DFT results

Compound, Symmetry, System, observed, Theory, Calculated E_gap [eV]
AuAg2, P-3m1, "(0001) surface, 7.2 Å film", -, DFT (PBEsol), 0.00
Ga2 Se1 Te1(112̄0), "R3̄m, No. 166", film 5.9 angstroms in thickness, "GaTe0.5Se0.5 (alloy, monoclinic, C2/m): band gap 1.8 eV (nanostructure, photoluminescence)", DFT (PBEsol), 0.00
Hf2ZrSnO8, Pmmm, -, -, DFT (PBEsol), 2.37
Ag2 Sr1, -, "(110) slab, approximately 8 Å thick, with Al on the outermost Ag sites", -, DFT (r2SCAN), 0.00